Task: estimate the r²SCAN result for Mg14AlBi [P-6m2].
Answer: net spin moment 0.00 μB/atom

Task: estimate the r²SCAN+rVV10 result for BiSb<sub>3</sub>Se<sub>6</sub> [P2<sub>1</sub>/m, #11].
Answer: heat of formation -0.32 eV/atom

Q: What does r²SCAN give for Nb<sub>3</sub>Mo(111) [Fm-3m, #225]?
A: The surface energy per unit area is 2.72 J/m2.

Q: What does r²SCAN give for InAl<sub>3</sub>P<sub>4</sub> [P-43m, #215] (carriers: holes, per-atom: 0.1)?
A: The r2SCAN-calculated critical temperature for superconductivity at a hole doping level of 0.1 per atom is 0.6 K, the superconducting T<sub>c</sub> from an anisotropic r2SCAN calculation at a hole concentration of 0.1 per atom is 0.5 K, the λ (r2SCAN, 0.1 holes/atom) is 0.39 and the logarithmic average frequency of the Eliashberg function α²F(ω) from r2SCAN with 0.1 doped holes per atom is 19.5 meV.

Task: estimate the r²SCAN result for Ti<sub>2</sub>ZnN MAX phase.
Answer: line resistivity at 8 nm linewidth and 300 K (square cross-section, r2SCAN with any spin-orbit coupling correction) 41.0 μΩ cm, Drude relaxation time at 300 K (r2SCAN, with any spin-orbit correction) 10.6 fs, ρ<sub>ph</sub>(77 K) from Ziman's formula (r2SCAN, with any SOC correction) 5.39 μΩ cm, plasma frequency ω<sub>p</sub> (r²SCAN, with any spin-orbit correction) 3.65 eV, temperature coefficient of the phonon-limited resistivity at 300 K (r2SCAN, with any spin-orbit correction) 0.384 % per K and ρ<sub>max</sub>/ρ<sub>min</sub> over directions (r2SCAN, SOC-corrected where applicable) 2.20

Q: What does r²SCAN+D4 give for AgPS [Pnma, #62]?
A: The mean atomic volume is 20.4 Å³ per atom.

Task: estimate the r²SCAN result for Mg<sub>6</sub>Rh<sub>5</sub> [Immm, #71].
Answer: mean atomic volume 16.0 Å³ per atom

Task: estimate the r²SCAN, on the structure from HSEsol result for Tl<sub>3</sub>AsSe<sub>4</sub> [Pnma, #62].
Answer: ε<sub>∞</sub> (r2SCAN) 8.94

Task: estimate the symmetry alone (an inversion centre) result for Y<sub>4</sub>Ge<sub>2</sub>N [I4/mmm, #139].
Answer: r2SCAN average energy separation of spin-split bands at the Fermi level 0.000 meV

Q: What does HSE give for calcium pyrovanadate [P-1, #2]?
A: The maximum directional lattice thermal conductivity κ<sub>lat</sub> at T = 300 K (BTE with HSE06 force constants) is 3.41 W/(m K).

Q: What does r²SCANh give for MgBe<sub>2</sub>As<sub>2</sub> [P-3m1, #164]?
A: The mean atomic volume is 15.8 Å³ per atom.

Task: estimate the vdW-DF3-opt2 result for CaSb<sub>2</sub>Te<sub>4</sub> [R-3m, #166].
Answer: net spin moment 0.00 μB/atom

Task: estimate the r²SCAN result for αII-oxovanadium(V) phosphate(001).
Answer: surface energy per unit area 0.13 J/m2

Task: estimate the r²SCAN+rVV10 result for Ta3W2Mo4 [P-3m1].
Answer: bulk modulus B<sub>0</sub> 268 GPa

Q: What does Boltzmann equation in r²SCAN+rVV10 give for Sb<sub>2</sub>TeS<sub>2</sub> [C2/m, #12]?
A: The fraction of the phonon thermal conductivity carried by interband tunneling at 300 K (r2SCAN BTE) is 18.69 %, the average phonon linewidth-to-frequency ratio at 300 K from the Boltzmann transport equation with r2SCAN is 7.97 % and the isotropic average of the lattice thermal conductivity tensor at 300 K (Boltzmann transport, r2SCAN meta-GGA) is 1.05 W/(m K).

Q: What does an independent-particle absorption spectrum (r²SCAN, shifted to HSE06's gap) give for strontium titanium trioxide [Amm2, #38]?
A: The calculated energy of the absorption threshold above the fundamental gap is 0.49 eV, the birefringence at a wavelength of 589 nm is 0.020 and the optical constant n at 589 nm is 2.29.
In experiments on SrTiO3 (Pm-3m), the refractive index is 2.49 (average index, visible). In experiments on SrTiO3 (phase not stated), the size of the birefringence is 0.0024 (single crystal, fully 18O-substituted, approximate low-temperature maximum, under 1.40 kV/cm along [110], rotating analyzer).

Q: What does r²SCAN with independent particles and HSE06's gap give for Na<sub>3</sub>MoO<sub>3</sub>F<sub>3</sub> [R3, #146]?
A: The Abbe number (ν<sub>d</sub>) is 31.0, the spread of the absorption onset energy E<sub>onset</sub> between polarisations is 0.17 eV, the ion-clamped dielectric constant within the independent-particle approximation (IPA) is 2.84, the theoretical maximum solar cell efficiency for a film 500 nm thick is 0.0 % and the α at λ = 589 nm is 0.00 per μm.

Task: estimate the DFT-LDA result for NiAs-type scandium monotelluride (compare: elements).
Answer: volume V calculated within the local density approximation (LDA) 23.82 Å³ per atom and formation energy in the local density approximation -1.275 eV/atom

Task: estimate the r²SCAN result for the (010) surface of Sr2CaReO6 [P21/c].
Answer: surface energy per unit area 1.04 J/m2

Q: What does strained cells' levels (r²SCAN, without spin-orbit coupling) give for CdZn<sub>3</sub>Se<sub>4</sub> [Pmn2<sub>1</sub>, #31] (temperature: 600, bands: hse06, carriers: holes, doping: 19)?
A: The valence-band deformation potential is 1.9 eV.

Q: What does r²SCAN give for Sr<sub>2</sub>P<sub>6</sub>O<sub>17</sub> [P2<sub>1</sub>, #4]?
A: The bulk modulus B<sub>0</sub> is 31 GPa.

Q: What does r²SCAN give for KLaTe<sub>2</sub>(10-14) [R-3m, #166]?
A: The ionisation energy is 4.85 eV.

Task: estimate the HSE result for CsNbOBr<sub>4</sub> [C2, #5].
Answer: mean atomic volume 35.5 Å³ per atom

Q: What does HSE give for neodymium scandium oxide [Pnma, #62] (remark: 4f levels left out)?
A: The calculated minimum vertical gap between the valence and conduction bands is 6.15 eV.
In experiments on NdScO3 (Pnma), the band gap is 5.52 eV (film, ellipsometry).

Task: estimate the a switching path (energies and Berry phases in r²SCAN+rVV10) result for Ca<sub>3</sub>Ga<sub>4</sub>O<sub>9</sub> [Cmm2, #35].
Answer: intrinsic coercive field 837.9 MV/cm

Task: estimate the r²SCAN+rVV10 result for MgCd<sub>3</sub>Te<sub>4</sub> [P-43m, #215].
Answer: lattice contribution to the thermal conductivity along a at 300 K (Boltzmann transport, r2SCAN functional) 4.19 W/(m K), lattice thermal conductivity along the b axis at 300 K (BTE, r2SCAN) 4.19 W/(m K), c-axis κ<sub>lat</sub> at 300 K from first-principles Boltzmann transport (r²SCAN) 4.19 W/(m K), thermal-conductivity-weighted median phonon mean free path at 300 K from r2SCAN BTE calculations 129.5 nm, isotropic average of the lattice thermal conductivity tensor at 300 K without isotopic disorder (phonon Boltzmann equation, r2SCAN meta-GGA) 4.24 W/(m K) and fractional four-phonon contribution to the inverse lifetime of heat-carrying phonons at 300 K from Boltzmann transport theory at the r2SCAN level 30.0 %

Task: estimate the r²SCAN result for hcp hafnium metal [P6<sub>3</sub>/mmc, #194].
Answer: net spin moment 0.00 μB/atom

Task: estimate the r²SCAN result for HfZr4N4 [I4/m].
Answer: ρ<sub>calc</sub> 8.29 g cm⁻³, E<sub>compound</sub> − E<sub>competing</sub> phases 27 meV per atom, crystal binding energy relative to isolated atoms 7.11 eV/atom and density of states at the Fermi level 0.45 per eV per atom

Q: What does HSE give for Cu<sub>2</sub>MoO<sub>5</sub> [C2/m, #12]?
A: The calculated minimum vertical gap between the valence and conduction bands is 3.16 eV and the calculated band-gap energy (incl. SOC) is 3.07 eV.

Task: estimate the HSE result for xenotime-type holmium(III) arsenate.
Answer: heat of formation -2.51 eV/atom

Task: estimate the r²SCAN+rVV10 result for Mg2CdZnS4 [Pmn21].
Answer: G 22 GPa and E 58 GPa

Task: estimate the r²SCAN result for YPtGa5 [P4/mmm].
Answer: G 43 GPa and E 111 GPa